Computed values

G0W0+BSE run on NaHCl2 [Pnnm], uniaxial strain ∥ [010]: +4.5%, transverse dimensions constant finished: binding energy of the lowest Q = 0 exciton = 1.050 eV, excitation energy of the lowest-lying bright excitonic state = 7.197 eV, refractive index at 589 nm including excitonic effects = 1.630
PBEsol+DMFT run on CoPd7Si2 [I4/mmm] finished: highest long-lived on-site d-electron moment in the paramagnetic (PM) phase = 1.915 μB, max. instantaneous d moment = 1.992 μB
r2SCAN meta-GGA run on ilmenite-type CuVO3 [R-3], under uniaxial strain of +4.5% in the [0001] direction finished: a = 4.888 Å, c lattice constant = 14.70 Å, density = 5.325 g/cm^3, average nearest-neighbor distance ⟨dNN⟩ = 1.831 Å, distance from oxygen to the closest atom in its first coordination shell = 1.775 Å, distance from oxygen to the furthest atom in its first coordination sphere = 2.278 Å
r2SCAN meta-GGA run on Y2Sc2BiSe3 [Cmmm], using the Y2Sc2BiTe3 cell parameters finished: near-Fermi-level density of states (DOS, window half-width ≈ 0.2 eV) = 0.605 states/eV per atom
SevenNet-l3i5 (machine-learned potential) run on CeSeF [P6_3/mmc] (remark: without LO-TO splitting) finished: highest-frequency Γ mode without LO–TO splitting = 286 cm^-1
DD-RSH-CAM run on SiSSe [Pmm2] finished: computed band gap = 2.06 eV
DFT (PBEsol) run on L10 MnGa (remark: not the ground state) finished: total magnetic moment per atom = 0.00 μB per atom
r2SCAN meta-GGA run on NiAg2Cu4 [R3m] finished: atomic volume = 13.1 Å3/atom
r2SCAN+rVV10 run on AgNCO [Cm] finished: computed direct gap Eg,dir = 2.571 eV
DFT (PBEsol) run on MgHg2Zn3Te6 [P3m1] finished: effective mass of electrons = 0.04 m0
GLLB-SC run on ordered Zn1.5Cd0.5GaNO2 [P1], under uniaxial strain of +1.5% in the [100] direction finished: computed direct gap Eg,dir = 1.991 eV
EV93 run on ordered MgSiSb0.5P0.5As [C2] finished: effective mass of electrons = 0.31 m0
mBEEF run on Mg5PdIn2 [I4/mmm], under biaxial strain of -1% in the (001) plane finished: computed band gap = 0.00 eV
r2SCAN meta-GGA run on LiCuZnHfS4 [P222], under uniaxial strain of -2% in the [010] direction (remark: doubtful) finished: hole effective mass (harmonic mean over directions) = 1.551 m0
r2SCAN meta-GGA run on LaFeO3 [Imma] finished: total magnetic moment per atom = 0.98 μB per atom [expt.: LaFeO3 (orthorhombic perovskite, Pnma): saturation moment per atom 0.0088 μB (single crystal, in a saturating field, weak ferromagnetic moment of canted antiferromagnet, bulk)]
HISS run on TiNi3Si2 [C2/m] finished: near-Fermi-level density of states (DOS, window half-width ≈ 0.4 eV) = 0.375 states/eV per atom
HSE06 hybrid DFT run on Al3Ga4N4P3 [Imm2] finished: computed band gap = 0.73 eV
r2SCAN meta-GGA run on Sr2HfPbO6 [R3] (remark: doubtful) finished: frequency of the lowest Γ-point optical mode (negative values denote imaginary frequencies) = -39.67 cm^-1, relative permittivity εr (electronic contribution, averaged over directions) = 4.470, directionally averaged long-wavelength refractive index = 2.114, extraordinary minus ordinary refractive index = -0.034
HSE06 hybrid DFT run on Pb3SnSe3Te [Amm2] finished: computed direct gap Eg,dir = 0.194 eV, median photon energy hν for optical transitions = 2.586 eV
r2SCAN meta-GGA run on Ca2PbBiO6 [R3] finished: near-Fermi-level density of states (DOS, window half-width ≈ 0.2 eV) = 0.188 states/eV per atom
r2SCAN meta-GGA run on Ag4Mg5Al [P4/mmm] (remark: doubtful) finished: near-Fermi-level density of states (DOS, window half-width ≈ 0.2 eV) = 0.294 states/eV per atom
PET-OMAD-S (machine-learned potential) run on Nb2Mg [I4/mmm] finished: E_form = 0.30 eV atom⁻¹
PET-OMat-S (machine-learned potential) run on hexagonal niobium disilicide finished: B0 = 171 GPa [expt.: bulk modulus 191.5 GPa (single crystal, resonant ultrasound spectroscopy)]
HSE06 hybrid DFT run on BeZnSeTe [Pmm2], under biaxial strain of -1% in the (010) plane finished: computed band gap = 2.23 eV
SOGGA run on MgNb2S4 [Pnnm] finished: hole effective mass (harmonic mean over directions) = 0.544 m0
HSE06 hybrid DFT run on InSbS2 [C2/m] finished: computed direct gap Eg,dir = 1.321 eV
r2SCAN meta-GGA run on Mn5Ni [P-62m] finished: E_form = 0.42 eV atom⁻¹
r2SCAN meta-GGA run on ScZrP2 [R-3m] finished: atomic volume = 18.6 Å3/atom
BEEF-vdW run on nickel germanide [C2/m], +1.5% biaxial strain parallel to (001), zero out-of-plane strain finished: computed band gap = 0.00 eV
DFT (PBEsol) run on Ni3Ag2Cu2 [I4mm] finished: computed band gap = 0.00 eV
HSE06 hybrid DFT run on Ti3Mo5 [P4/mmm], +2.4% biaxial strain parallel to (110), zero out-of-plane strain finished: near-Fermi-level density of states (DOS, window half-width ≈ 0.2 eV) = 0.933 states/eV per atom, E_strain = 21.61 meV atom⁻¹, mean in-plane stress σ∥ (positive = tensile) = 9.092 GPa
r2SCAN meta-GGA run on SrCu2O3 [Cmmm], under uniaxial strain of +1.5% in the [001] direction finished: distance from copper to the furthest atom in its first coordination sphere = 1.965 Å, ⟨ε⊥⟩ = -0.129 %